Relaxed structures from a DFT study of interstitial Fe in CeO2 (Fm-3m)

They can include metastable forms and reference structures, such as a clean host or a free molecule. Learned potentials proposed many of the starting structures, and made any amorphous part.

A periodic cell (Ce20FeO40, charge +2, atomic moments summing to 2 μB), relaxed in r2SCAN with forces of up to 0.19 eV/Å left:
61
Lattice="-2.7188 5.4377 8.1565 8.1565 5.4377 2.7188 -8.1565 5.4377 -2.7188" pbc="T T T"
O -6.762 6.797 -1.39
Ce -2.702 2.721 -0.003
Ce -5.411 5.439 0.008
Ce -2.703 8.159 -0.003
O -4.053 4.052 1.341
O -1.321 4.082 1.311
O -1.327 6.788 1.344
O 1.362 6.785 1.332
O 1.39 4.095 1.38
O 4.078 4.093 1.368
O -6.718 6.717 1.373
O -4.013 6.776 1.355
O 4.072 6.798 1.402
O -4.099 9.514 1.367
O -1.379 9.509 1.354
O 1.358 9.522 1.383
Ce 0.029 2.712 2.58
Ce -2.687 5.43 2.713
Ce 2.743 5.427 2.713
Ce -5.312 8.075 2.724
Fe -8.141 8.159 2.716
Ce -0.009 8.16 2.698
Ce -2.725 10.861 2.699
O -7.001 9.295 3.94
O 1.383 6.725 4.047
O -1.392 4.154 4.086
O -4.016 6.791 4.097
O 4.096 6.769 4.077
O 6.794 6.776 4.104
O -1.347 6.882 4.069
O 1.386 9.436 4.075
O -4.119 9.523 4.083
O -9.563 9.601 4.059
O -1.373 9.595 4.063
O -4.005 12.232 4.067
O 1.171 3.854 4.21
O -1.124 12.46 4.211
Ce -0.049 5.565 5.434
Ce 2.753 8.125 5.416
Ce 0.081 10.753 5.436
Ce -2.812 13.681 5.426
Ce -2.719 8.194 5.455
Ce -5.398 10.894 5.451
O -1.139 12.464 6.661
O 1.406 6.723 6.806
O -4.07 6.829 6.81
O -1.352 6.882 6.796
O 1.38 9.437 6.801
O -6.761 9.541 6.765
O -4.063 9.549 6.792
O 4.05 9.528 6.772
O -1.349 9.593 6.824
O -6.744 12.246 6.795
O -4.025 12.24 6.785
O 1.424 12.165 6.785
Ce -2.713 5.443 8.143
Ce 0.044 8.158 8.172
Ce -2.711 10.89 8.158
Ce 2.721 10.888 8.157
Ce 0.003 13.606 8.289
O 4.046 9.542 9.515

A periodic cell (Ce20FeO40, charge +2, atomic moments summing to 3.9 μB), relaxed in r2SCAN:
61
Lattice="-2.7188 5.4377 8.1565 8.1565 5.4377 2.7188 -8.1565 5.4377 -2.7188" pbc="T T T"
O -4.082 4.09 -1.351
O -6.784 6.786 -1.366
O -4.08 6.793 -1.353
Ce -2.719 2.718 -0.003
Ce -5.438 5.453 0.015
Ce -2.719 8.156 -0.003
O -1.356 4.088 1.343
O -1.357 6.794 1.347
O -1.357 9.518 1.347
O -4.069 4.08 1.357
O 1.374 4.087 1.353
O 4.075 4.079 1.367
O -4.062 6.785 1.362
O 1.345 6.787 1.36
O 4.074 6.786 1.371
O -6.849 6.851 1.419
O -4.064 9.526 1.361
O 1.346 9.525 1.36
Ce 0.007 2.72 2.587
Ce -2.7 5.421 2.717
Ce 2.719 5.422 2.733
Fe -8.156 8.155 2.715
Ce -5.311 8.154 2.722
Ce -0.019 8.156 2.688
Ce -2.703 10.889 2.715
O -9.465 9.462 4.014
O -6.868 9.45 4.014
O -1.294 4.028 4.13
O 1.306 4.021 4.135
O -4.075 6.787 4.089
O -1.368 6.808 4.067
O 1.369 6.804 4.066
O 4.088 6.793 4.078
O 6.801 6.784 4.063
O -4.079 9.526 4.09
O -1.37 9.511 4.065
O 1.369 9.506 4.068
O -4.078 12.224 4.061
O -1.289 12.298 4.136
Ce -0.001 5.602 5.433
Ce 2.748 8.154 5.415
Ce 0 10.709 5.436
Ce -5.454 10.86 5.436
Ce -2.845 13.595 5.429
Ce -2.747 8.157 5.454
O -1.305 12.291 6.734
O 1.295 12.283 6.74
O -4.087 6.794 6.794
O -1.368 6.805 6.802
O 1.37 6.8 6.805
O -4.088 9.518 6.792
O -1.369 9.507 6.803
O 1.368 9.503 6.803
O 4.076 9.524 6.78
O -4.092 12.223 6.79
Ce -2.719 10.89 8.137
Ce 0.019 8.155 8.181
Ce 2.701 10.89 8.153
Ce -0.007 13.592 8.282
O 4.062 9.527 9.508
Ce 5.438 10.858 10.854

A periodic cell (Ce20FeO40, charge +4, atomic moments summing to 1.9 μB), relaxed in r2SCAN with forces of up to 0.31 eV/Å left:
61
Lattice="-2.7188 5.4377 8.1565 8.1565 5.4377 2.7188 -8.1565 5.4377 -2.7188" pbc="T T T"
O -6.76 6.709 -1.292
Ce -5.361 5.357 -0.088
Ce -2.721 2.645 -0.002
Ce -2.731 8.146 0
Ce -0.073 5.356 0.083
O -4.067 4.037 1.293
O 1.322 6.711 1.283
O -1.431 6.774 1.349
O 1.372 9.449 1.283
O -1.35 9.495 1.324
O -1.385 4.049 1.415
O 1.345 4.01 1.431
O 4.07 4.061 1.388
O -4.17 6.721 1.359
O -4.11 9.457 1.368
O 4.054 6.743 1.468
O -7.178 7.28 1.757
Ce -0.053 2.598 2.538
Ce -2.753 5.439 2.688
Ce -0.035 8.197 2.66
Fe -8.156 8.628 2.715
Ce -2.734 10.836 2.704
Ce 2.711 5.412 2.766
Ce -5.251 8.084 2.788
O -9.35 9.669 3.869
O -1.477 12.062 3.924
O 6.823 6.737 3.959
O -1.374 6.763 4.033
O 1.381 6.97 4.016
O -6.928 9.203 3.967
O 1.375 9.718 4.018
O -3.993 6.79 4.073
O 4.071 6.751 4.11
O -1.35 9.413 4.098
O -4.122 9.517 4.135
O -4.162 12.226 4.086
O -1.226 3.768 4.181
O 1.197 4.232 4.281
Ce -0.001 5.838 5.436
Ce 2.752 8.193 5.403
Ce -0.003 10.8 5.434
Ce -2.901 13.525 5.357
Ce -2.744 8.199 5.469
Ce -5.408 10.872 5.461
O -0.977 12.72 6.391
O -6.772 9.486 6.735
O 4.12 9.52 6.738
O -4.069 6.751 6.76
O 1.374 6.764 6.837
O 1.352 9.413 6.766
O -6.726 12.207 6.797
O -3.989 12.164 6.794
O -1.377 6.974 6.857
O -4.09 9.475 6.86
O -1.372 9.719 6.856
O 1.477 12.063 6.942
Ce -2.705 5.406 8.098
Ce 0.042 8.201 8.215
Ce 2.728 10.836 8.167
Ce 0.05 13.475 8.33
O 4.104 9.451 9.505

A periodic cell (Ce20FeO40, charge +4, atomic moments summing to 3.8 μB), relaxed in r2SCAN with forces of up to 0.24 eV/Å left:
61
Lattice="-2.7188 5.4377 8.1565 8.1565 5.4377 2.7188 -8.1565 5.4377 -2.7188" pbc="T T T"
O -6.786 6.745 -1.291
Ce -5.382 5.369 -0.099
Ce -2.725 2.687 -0.021
Ce -0.002 5.443 0.008
Ce -2.719 8.161 -0.013
O 1.356 9.48 1.243
O -4.056 4.075 1.293
O -4.149 6.745 1.344
O -1.405 6.819 1.344
O -1.356 9.546 1.334
O 1.367 4.049 1.381
O -1.371 4.09 1.382
O 4.092 4.066 1.379
O 1.332 6.751 1.397
O -4.073 9.48 1.372
O 4.068 6.748 1.45
O -7.208 7.316 1.771
Ce -0.037 2.665 2.492
Fe -8.08 8.755 2.633
Ce -2.723 5.451 2.668
Ce -0.029 8.257 2.65
Ce -2.735 10.88 2.723
Ce 2.722 5.447 2.766
Ce -5.217 8.103 2.762
O -6.896 9.294 3.909
O -9.32 9.391 3.857
O -1.366 6.818 4.03
O 6.811 6.779 3.991
O 1.365 9.778 4.015
O -1.494 12.155 4.028
O -4.012 6.785 4.062
O 4.079 6.795 4.11
O 1.372 7.059 4.062
O -4.119 9.522 4.125
O -1.374 9.473 4.098
O -4.164 12.227 4.084
O -1.177 3.88 4.152
O 1.294 4.323 4.176
Ce 0.032 5.958 5.4
Ce 2.776 8.248 5.417
Ce -2.861 13.476 5.402
Ce -2.76 8.199 5.473
Ce -0.047 10.821 5.481
Ce -5.43 10.877 5.46
O -6.796 9.48 6.72
O 4.158 9.523 6.744
O -4.083 6.776 6.771
O -1.382 6.839 6.839
O 1.369 6.814 6.824
O -4.086 9.514 6.825
O -1.366 9.516 6.833
O 1.371 9.465 6.789
O -6.781 12.209 6.788
O -4.109 12.19 6.788
O -1.361 12.228 6.785
O 1.398 12.129 6.939
Ce 0.026 8.2 8.218
Ce 2.731 10.854 8.159
Ce 0.006 13.435 8.282
O 4.143 9.48 9.507
Ce 5.412 10.861 10.846

A periodic cell (Ce20FeO40, charge +1, atomic moments summing to 3 μB), relaxed in r2SCAN with forces of up to 0.20 eV/Å left:
61
Lattice="-2.7188 5.4377 8.1565 8.1565 5.4377 2.7188 -8.1565 5.4377 -2.7188" pbc="T T T"
O -6.767 6.788 -1.371
O -4.066 6.799 -1.353
O -4.063 4.093 -1.345
Ce -2.703 2.721 -0.002
Ce -5.425 5.456 0.017
Ce -2.702 8.159 -0.002
O -1.34 4.095 1.335
O 1.389 4.091 1.345
O -1.339 6.798 1.347
O -1.338 9.519 1.347
O -4.052 4.08 1.36
O 4.092 4.082 1.366
O -6.814 6.841 1.403
O -4.042 6.787 1.36
O 1.363 6.789 1.368
O 4.092 6.786 1.378
O -4.041 9.532 1.359
O 1.363 9.53 1.365
Ce 0.028 2.724 2.605
Ce -2.682 5.423 2.722
Ce 2.727 5.421 2.735
Fe -8.14 8.159 2.716
Ce -5.308 8.16 2.727
Ce 0.002 8.159 2.698
Ce -2.681 10.891 2.723
O -9.467 9.477 4.029
O -6.83 9.475 4.038
O -1.297 4.039 4.111
O 1.342 4.039 4.122
O -4.053 6.788 4.089
O -1.351 6.809 4.061
O 1.391 6.809 4.067
O 4.104 6.796 4.079
O 6.815 6.787 4.058
O -4.055 9.532 4.091
O -1.35 9.511 4.062
O 1.391 9.509 4.069
O -4.069 12.224 4.06
O -1.294 12.281 4.112
Ce 0.016 5.553 5.432
Ce -2.721 8.161 5.445
Ce 2.754 8.157 5.422
Ce 0.016 10.765 5.437
Ce -10.855 10.861 5.416
Ce -5.442 10.863 5.428
Ce -2.815 13.595 5.425
O -1.309 12.28 6.747
O -4.071 6.8 6.791
O -1.357 6.809 6.801
O 1.383 6.807 6.808
O -4.071 9.521 6.791
O -1.358 9.508 6.802
O 1.385 9.508 6.808
O 4.085 9.529 6.781
O -4.083 12.223 6.792
O 1.33 12.278 6.758
Ce -2.693 10.898 8.134
Ce 2.715 10.896 8.148
Ce 0.031 8.159 8.172
Ce 0.005 13.594 8.264
O 4.074 9.531 9.509

A periodic cell (Ce20FeO40, charge +3, atomic moments summing to 1 μB), relaxed in r2SCAN with forces of up to 0.24 eV/Å left:
61
Lattice="-2.7188 5.4377 8.1565 8.1565 5.4377 2.7188 -8.1565 5.4377 -2.7188" pbc="T T T"
O -6.763 6.733 -1.285
Ce -5.376 5.379 -0.07
Ce -2.719 2.662 -0.004
Ce -2.718 8.147 -0.004
Ce -0.06 5.379 0.061
O -4.071 4.048 1.311
O 1.327 6.734 1.28
O -1.35 9.501 1.333
O 1.366 9.47 1.296
O 1.353 4.036 1.415
O -1.382 4.071 1.386
O 4.071 4.063 1.379
O -4.158 6.739 1.357
O -1.418 6.781 1.353
O -4.104 9.472 1.357
O 4.056 6.756 1.457
O -7.129 7.16 1.702
Ce -0.051 2.647 2.579
Ce -2.741 5.44 2.7
Ce -0.027 8.18 2.67
Fe -8.157 8.522 2.716
Ce -2.732 10.853 2.701
Ce 2.711 5.42 2.754
Ce -5.296 8.116 2.787
O -9.356 9.581 3.899
O -1.479 12.111 3.939
O -1.364 6.769 4.043
O 6.817 6.756 3.977
O 1.376 6.915 4.021
O -6.899 9.283 3.986
O 1.378 9.664 4.019
O -3.999 6.795 4.07
O 4.073 6.765 4.105
O -1.352 9.433 4.088
O -4.097 9.526 4.131
O -4.158 12.233 4.079
O -1.258 3.844 4.165
O 1.199 4.144 4.252
Ce 0 5.74 5.435
Ce 2.731 8.179 5.406
Ce 0.002 10.783 5.436
Ce -2.86 13.551 5.368
Ce -2.734 8.177 5.463
Ce -5.415 10.878 5.453
O -1.027 12.598 6.449
O 4.097 9.524 6.741
O -4.074 6.764 6.765
O 1.366 6.769 6.826
O -1.374 6.916 6.846
O 1.352 9.431 6.783
O -6.775 9.508 6.764
O -4.086 9.485 6.84
O -1.378 9.663 6.848
O -6.738 12.22 6.798
O -3.997 12.176 6.795
O 1.479 12.111 6.929
Ce -2.708 5.425 8.118
Ce 0.024 8.181 8.201
Ce 2.729 10.856 8.167
Ce 0.055 13.522 8.288
O 4.105 9.476 9.512

A periodic cell (Ce20FeO40, charge +3, atomic moments summing to 2.9 μB), relaxed in r2SCAN with forces of up to 0.22 eV/Å left:
61
Lattice="-2.7188 5.4377 8.1565 8.1565 5.4377 2.7188 -8.1565 5.4377 -2.7188" pbc="T T T"
O -6.757 6.789 -1.395
Ce -2.702 2.721 -0.004
Ce -5.407 5.434 0.014
Ce -0.004 5.442 0.011
Ce -2.702 8.159 -0.004
O -4.052 4.042 1.341
O -1.32 4.077 1.309
O -1.323 6.784 1.345
O 1.357 6.784 1.321
O -1.382 9.505 1.348
O 1.394 4.096 1.391
O 4.074 4.097 1.369
O -6.714 6.696 1.379
O -4.004 6.767 1.359
O 4.071 6.803 1.405
O -4.115 9.499 1.366
O 1.352 9.529 1.389
O -7.032 9.252 1.518
Ce 0.027 2.704 2.542
Ce -2.679 5.426 2.709
Ce 2.754 5.436 2.703
Ce -5.282 8.045 2.722
Fe -8.139 8.158 2.713
Ce -0.014 8.161 2.69
Ce -2.738 10.843 2.683
O -7.051 9.25 3.9
O 1.372 6.708 4.042
O -1.394 4.175 4.094
O -4.012 6.788 4.098
O 4.092 6.758 4.077
O 6.791 6.765 4.112
O -1.351 6.907 4.072
O 1.393 9.408 4.076
O -4.14 9.522 4.08
O -9.568 9.625 4.056
O -1.37 9.616 4.063
O -3.983 12.235 4.071
O -1.075 12.503 4.248
Ce -0.077 5.636 5.436
Ce 2.761 8.105 5.416
Ce 0.11 10.681 5.433
Ce -2.841 13.711 5.43
Ce -2.73 8.213 5.454
Ce -5.384 10.913 5.469
O -1.09 12.506 6.63
O 1.404 6.7 6.807
O -4.072 6.838 6.808
O -1.359 6.912 6.793
O 1.384 9.41 6.798
O 4.045 9.53 6.771
O -6.758 9.553 6.757
O -4.059 9.559 6.793
O -1.339 9.611 6.827
O 1.429 12.141 6.778
O -6.74 12.25 6.803
O -4.006 12.256 6.785
Ce -2.718 5.448 8.136
Ce 0.048 8.156 8.181
Ce 2.712 10.892 8.161
Ce 0.005 13.614 8.327
O 4.036 9.551 9.51

A periodic cell (Ce20FeO40, charge +3, atomic moments summing to 4.8 μB), relaxed in r2SCAN with forces of up to 0.23 eV/Å left:
61
Lattice="-2.7188 5.4377 8.1565 8.1565 5.4377 2.7188 -8.1565 5.4377 -2.7188" pbc="T T T"
O -6.761 6.798 -1.356
O -4.055 6.795 -1.342
Ce -2.711 2.725 -0.012
Ce -5.417 5.443 0.01
Ce -2.696 8.168 -0.007
O -4.059 4.064 1.333
O -1.341 4.101 1.329
O 1.391 4.099 1.311
O -1.336 6.808 1.349
O -1.339 9.531 1.348
O 4.073 4.08 1.37
O -4.027 6.773 1.356
O 1.347 6.791 1.385
O 4.078 6.795 1.372
O -4.03 9.521 1.369
O 1.365 9.525 1.387
O -6.786 6.876 1.452
Ce 0.04 2.77 2.523
Ce -2.679 5.42 2.714
Ce 2.728 5.421 2.733
Fe -8.047 8.048 2.669
Ce -5.212 8.132 2.7
Ce -0.013 8.169 2.704
Ce -2.697 10.893 2.702
O -7.014 9.277 3.859
O 1.324 4.012 4.058
O -1.295 4.102 4.122
O -4.047 6.798 4.092
O 1.373 6.801 4.081
O 4.1 6.783 4.082
O 6.806 6.808 4.107
O -1.364 6.854 4.064
O -9.563 9.517 4.062
O -4.118 9.534 4.091
O 1.387 9.507 4.086
O -1.376 9.575 4.067
O -3.996 12.243 4.069
O -1.151 12.429 4.243
Ce -0.029 5.581 5.41
Ce 2.771 8.127 5.416
Ce -2.732 8.172 5.466
Ce 0.041 10.658 5.472
Ce -5.405 10.896 5.464
Ce -2.836 13.66 5.46
O -6.781 9.531 6.743
O 1.321 12.195 6.738
O 1.407 6.703 6.811
O -4.078 6.823 6.805
O -1.352 6.822 6.797
O 1.392 9.431 6.815
O -4.067 9.546 6.788
O -1.347 9.512 6.797
O 4.087 9.531 6.776
O -4.065 12.256 6.787
O -1.269 12.324 6.777
Ce -2.708 5.437 8.143
Ce -2.701 10.91 8.133
Ce 0.045 8.13 8.176
Ce 2.706 10.894 8.155
Ce -0.032 13.58 8.316
O 4.037 9.555 9.509

A periodic cell (Ce20FeO40, charge +6, atomic moments summing to 1.9 μB), relaxed in r2SCAN with forces of up to 0.21 eV/Å left:
61
Lattice="-2.7188 5.4377 8.1565 8.1565 5.4377 2.7188 -8.1565 5.4377 -2.7188" pbc="T T T"
O -6.754 6.734 -1.277
Ce -5.356 5.368 -0.092
Ce -2.723 2.667 -0.005
Ce -2.721 8.152 0
Ce -0.088 5.371 0.083
O -4.063 4.054 1.288
O 1.312 6.734 1.27
O -1.367 9.52 1.318
O 1.359 9.468 1.267
O 1.355 4.033 1.442
O -1.383 4.063 1.429
O 4.077 4.081 1.399
O -4.19 6.75 1.358
O -1.44 6.792 1.353
O -4.108 9.483 1.379
O 4.039 6.761 1.462
O -7.249 7.29 1.827
Ce -0.038 2.625 2.51
Ce -0.049 8.223 2.637
Ce -2.76 5.457 2.679
Fe -8.161 8.659 2.714
Ce -2.743 10.843 2.69
Ce 2.708 5.439 2.757
Ce -5.236 8.096 2.788
O -9.329 9.669 3.841
O -1.468 12.062 3.924
O -1.384 6.779 4.036
O 6.828 6.761 3.972
O 1.378 6.99 4.001
O -6.947 9.192 3.954
O 1.371 9.732 4.01
O -4.014 6.808 4.079
O 4.076 6.76 4.105
O -1.368 9.427 4.1
O -4.134 9.536 4.129
O -4.146 12.245 4.072
O -1.219 3.747 4.193
O 1.163 4.231 4.306
Ce -0.002 5.949 5.436
Ce 2.764 8.214 5.386
Ce 0.002 10.732 5.438
Ce -2.932 13.539 5.369
Ce -2.772 8.216 5.483
Ce -5.403 10.893 5.472
O -0.918 12.728 6.318
O -6.779 9.501 6.72
O 4.126 9.536 6.74
O -4.079 6.761 6.767
O 1.381 6.78 6.834
O 1.364 9.425 6.773
O -6.722 12.229 6.799
O -3.975 12.188 6.794
O -1.384 6.99 6.867
O -4.1 9.492 6.863
O -1.376 9.732 6.861
O 1.464 12.067 6.948
Ce -2.715 5.436 8.114
Ce 0.044 8.221 8.23
Ce 2.733 10.849 8.18
Ce 0.036 13.499 8.354
O 4.099 9.482 9.494

A periodic cell (Ce20FeO40, charge +6, atomic moments summing to 3.7 μB), relaxed in r2SCAN with forces of up to 0.11 eV/Å left:
61
Lattice="-2.7188 5.4377 8.1565 8.1565 5.4377 2.7188 -8.1565 5.4377 -2.7188" pbc="T T T"
O -6.761 6.724 -1.278
Ce -5.356 5.355 -0.094
Ce -2.718 2.657 -0.004
Ce -2.718 8.135 -0.002
Ce -0.081 5.36 0.084
O -4.058 4.042 1.294
O 1.324 6.724 1.27
O -1.369 9.504 1.323
O 1.358 9.46 1.264
O -1.377 4.049 1.417
O 1.362 4.026 1.444
O 4.086 4.064 1.398
O -4.18 6.731 1.363
O -1.431 6.775 1.351
O -4.112 9.466 1.379
O 4.048 6.744 1.452
O -7.251 7.251 1.805
Ce -0.038 2.625 2.513
Ce -0.042 8.202 2.636
Ce -2.747 5.437 2.682
Fe -8.16 8.631 2.713
Ce -2.748 10.822 2.689
Ce 2.717 5.423 2.755
Ce -5.243 8.077 2.792
O -9.311 9.628 3.837
O -1.478 12.071 3.944
O 6.825 6.743 3.987
O -1.38 6.776 4.038
O 1.38 6.959 4.003
O -6.935 9.194 3.958
O 1.379 9.699 4.011
O 4.08 6.745 4.097
O -4.008 6.79 4.081
O -1.358 9.425 4.097
O -4.125 9.516 4.127
O -4.141 12.225 4.069
O -1.225 3.759 4.188
O 1.153 4.189 4.311
Ce 0.001 5.925 5.434
Ce 2.769 8.196 5.387
Ce 0.01 10.714 5.445
Ce -2.924 13.528 5.366
Ce -2.767 8.199 5.484
Ce -5.409 10.873 5.468
O -0.92 12.689 6.333
O -6.779 9.483 6.729
O 4.123 9.52 6.74
O -4.075 6.75 6.776
O 1.385 6.772 6.831
O 1.363 9.413 6.777
O -6.724 12.21 6.8
O -3.98 12.17 6.788
O -1.378 6.959 6.866
O -4.097 9.482 6.854
O -1.375 9.699 6.862
O 1.481 12.065 6.928
Ce -2.718 5.422 8.116
Ce 0.046 8.2 8.233
Ce 2.743 10.83 8.18
Ce 0.042 13.491 8.346
O 4.111 9.468 9.499

A periodic cell (Ce20FeO40, charge +5, atomic moments summing to 2.8 μB), relaxed in r2SCAN with forces of up to 0.13 eV/Å left:
61
Lattice="-2.7188 5.4377 8.1565 8.1565 5.4377 2.7188 -8.1565 5.4377 -2.7188" pbc="T T T"
O -6.768 6.707 -1.28
Ce -5.356 5.349 -0.103
Ce -2.72 2.645 -0.005
Ce -2.717 8.14 -0.002
Ce -0.082 5.35 0.096
O -4.063 4.037 1.287
O 1.33 6.707 1.274
O -1.429 6.774 1.35
O 1.367 9.444 1.257
O -1.357 9.5 1.321
O -1.386 4.037 1.424
O 4.075 4.062 1.392
O -4.178 6.719 1.36
O -4.125 9.447 1.367
O 1.352 4.005 1.455
O 4.05 6.731 1.479
O -7.218 7.293 1.797
Ce -0.063 2.586 2.531
Ce -0.038 8.209 2.636
Ce -2.745 5.438 2.678
Fe -8.156 8.65 2.716
Ce -2.74 10.832 2.703
Ce 2.715 5.409 2.771
Ce -5.242 8.07 2.8
O -9.306 9.665 3.829
O -1.492 12.061 3.912
O 6.825 6.732 3.953
O -1.372 6.773 4.029
O 1.381 6.976 4.004
O -6.936 9.197 3.962
O 1.373 9.726 4.003
O 4.073 6.75 4.108
O -3.983 6.786 4.069
O -1.351 9.408 4.11
O -4.131 9.514 4.142
O -4.173 12.225 4.081
O -1.221 3.76 4.189
O 1.151 4.226 4.323
Ce 0.001 5.945 5.435
Ce 2.76 8.203 5.388
Ce 0 10.769 5.435
Ce -2.912 13.507 5.353
Ce -2.763 8.205 5.48
Ce -5.411 10.874 5.473
O -0.937 12.731 6.354
O -6.77 9.476 6.727
O 4.13 9.513 6.727
O -4.071 6.75 6.763
O 1.374 6.774 6.841
O 1.351 9.409 6.76
O -6.727 12.212 6.801
O -3.978 12.156 6.79
O -1.381 6.977 6.864
O -4.093 9.475 6.864
O -1.374 9.727 6.867
O 1.492 12.061 6.958
Ce 0.038 8.208 8.232
Ce 2.74 10.834 8.168
Ce 0.064 13.461 8.341
O 4.124 9.447 9.501
Ce 5.441 10.844 10.818

A periodic cell (Ce20FeO40, charge +6, atomic moments summing to 3.7 μB), relaxed in r2SCAN with forces of up to 0.19 eV/Å left:
61
Lattice="-2.7188 5.4377 8.1565 8.1565 5.4377 2.7188 -8.1565 5.4377 -2.7188" pbc="T T T"
O -6.393 6.264 -1.795
O -3.937 6.895 -1.192
Ce -2.691 2.673 0.045
Ce -2.691 8.14 0.046
Ce -0.038 5.334 0.065
Ce -5.367 5.505 0.163
O 1.482 9.305 0.96
O -4.05 4.067 1.285
O -6.831 6.817 1.271
O 1.361 3.845 1.442
O -1.368 4.062 1.418
O 1.347 6.579 1.446
O -1.342 6.781 1.354
O 4.139 6.754 1.428
O -4.078 9.475 1.413
O -1.34 9.523 1.394
O -4.109 6.793 1.469
Ce -2.711 5.449 2.724
Ce 7.895 5.461 2.728
Ce -5.461 8.112 2.74
Ce -0.008 8.125 2.682
Ce -0.078 2.754 2.814
Ce 2.777 5.34 2.808
Ce -2.757 10.859 2.751
O -1.351 6.807 3.998
O 1.359 9.531 3.956
O -1.358 4.057 4.131
O -4.091 6.8 4.09
O 1.403 6.845 4.143
O 4.132 6.778 4.106
O 6.841 6.826 4.106
O -4.201 9.538 4.098
O -1.399 9.488 4.055
O -9.507 10.13 4.097
O -1.426 12.211 4.093
O -4.178 12.275 4.111
O 1.371 4.092 4.155
O -7.222 9.3 4.215
Ce 0.003 5.515 5.201
Ce -2.822 8.179 5.359
Ce 2.808 8.208 5.351
Fe -8.229 10.364 5.377
Ce -0.026 10.771 5.354
Ce -2.739 13.546 5.416
Ce -5.277 10.94 5.555
O -6.997 9.752 6.613
O -1.365 7.256 6.722
O 1.406 9.284 6.741
O 4.122 9.507 6.747
O 1.397 12.009 6.731
O -4.11 6.761 6.79
O -1.36 9.519 6.817
O -3.979 12.195 6.816
O -1.356 12.164 6.77
O -4.151 9.477 6.857
O 0.938 6.256 7.229
Ce 2.789 10.775 8.118
Ce 0.083 8.223 8.242
Ce 0.03 13.024 8.185
O 4.119 9.456 9.489
O 1.391 9.566 9.523

A periodic cell (Ce20FeO40, charge +6, atomic moments summing to 2 μB), relaxed in r2SCAN with forces of up to 0.13 eV/Å left:
61
Lattice="-2.7188 5.4377 8.1565 8.1565 5.4377 2.7188 -8.1565 5.4377 -2.7188" pbc="T T T"
O -6.396 6.256 -1.783
O -3.936 6.891 -1.183
Ce -2.693 2.679 0.042
Ce -2.685 8.139 0.049
Ce -0.03 5.331 0.058
Ce -5.363 5.511 0.17
O 1.456 9.286 0.919
O -4.048 4.07 1.286
O -6.829 6.817 1.274
O 1.37 3.836 1.443
O -1.362 4.064 1.418
O 1.351 6.569 1.449
O -1.338 6.782 1.352
O 4.142 6.752 1.428
O -4.076 9.476 1.414
O -1.344 9.526 1.398
O -4.105 6.797 1.474
Ce -2.704 5.448 2.725
Ce 7.886 5.466 2.733
Ce -5.466 8.114 2.742
Ce -0.007 8.126 2.676
Ce -0.075 2.748 2.812
Ce 2.783 5.341 2.808
Ce -2.758 10.863 2.753
O 1.356 9.533 3.95
O -1.349 6.809 3.999
O -1.35 4.056 4.133
O -4.088 6.804 4.091
O 1.408 6.85 4.143
O 4.135 6.782 4.106
O 6.84 6.831 4.107
O -4.209 9.539 4.099
O -1.404 9.487 4.057
O -9.502 10.185 4.091
O -1.427 12.208 4.096
O -4.181 12.276 4.114
O 1.378 4.093 4.151
O -7.234 9.296 4.207
Ce 0.016 5.518 5.19
Ce -2.828 8.181 5.358
Ce 2.809 8.207 5.354
Fe -8.236 10.36 5.373
Ce -0.034 10.765 5.362
Ce -2.734 13.55 5.418
Ce -5.28 10.944 5.557
O -7.015 9.742 6.61
O -1.379 7.242 6.73
O 1.405 9.275 6.743
O 4.125 9.509 6.746
O 1.4 12.001 6.731
O -4.113 6.764 6.791
O -1.363 9.506 6.817
O -3.979 12.196 6.814
O -1.357 12.174 6.773
O -4.157 9.48 6.853
O 0.936 6.253 7.232
Ce 2.796 10.775 8.118
Ce 0.084 8.223 8.244
Ce 0.035 13.019 8.188
O 4.125 9.456 9.49
O 1.396 9.563 9.522

A periodic cell (Ce20FeO40, charge +3, atomic moments summing to 1 μB), relaxed in r2SCAN:
61
Lattice="-2.7188 5.4377 8.1565 8.1565 5.4377 2.7188 -8.1565 5.4377 -2.7188" pbc="T T T"
O -6.748 6.795 -1.433
Ce -0.003 0.011 0.001
Ce -2.702 2.721 -0.003
Ce -5.403 5.433 -0.006
Ce 0.001 5.433 0.023
Ce -2.702 8.159 -0.003
O -4.043 4.065 1.348
O -6.681 6.682 1.27
O 1.356 6.786 1.331
O -1.325 4.077 1.392
O 1.395 4.094 1.382
O 4.08 4.108 1.36
O -3.979 6.776 1.372
O -1.329 6.773 1.354
O -4.085 9.533 1.352
O -1.377 9.496 1.357
O 1.344 9.523 1.427
O -6.919 9.237 1.5
Ce 0.075 2.661 2.573
Ce -2.698 5.432 2.702
Ce 2.75 5.447 2.691
Ce -5.285 8.107 2.682
Ce -0.01 8.135 2.706
Fe -8.139 8.157 2.715
Ce -2.723 10.853 2.69
O -7.052 9.376 3.926
O 4.096 6.785 4.048
O 1.379 6.706 4.056
O -4.095 6.782 4.096
O -1.389 6.788 4.061
O 6.794 6.772 4.11
O 1.382 9.401 4.094
O -4.126 9.529 4.088
O -1.383 9.535 4.056
O -3.998 12.228 4.063
O -9.601 9.637 4.163
O -1.073 12.377 4.222
O -1.191 3.938 4.329
Ce 2.768 8.133 5.413
Ce 0.066 10.72 5.39
Ce -0.033 5.597 5.479
Ce -2.734 8.185 5.457
Ce -5.4 10.903 5.461
Ce -2.838 13.649 5.468
O 1.226 12.377 6.542
O -1.202 12.519 6.649
O -4.081 6.816 6.802
O 1.416 6.782 6.813
O -1.349 6.918 6.775
O -6.761 9.547 6.759
O -4.063 9.533 6.822
O 1.422 9.529 6.809
O 4.129 9.536 6.773
O -1.346 9.612 6.814
O -4.038 12.223 6.799
O -6.745 12.261 6.794
Ce 0.043 8.183 8.163
Ce 2.731 10.887 8.167
Ce -0.042 13.657 8.296
O 4.011 9.542 9.498
O 1.358 12.241 9.479
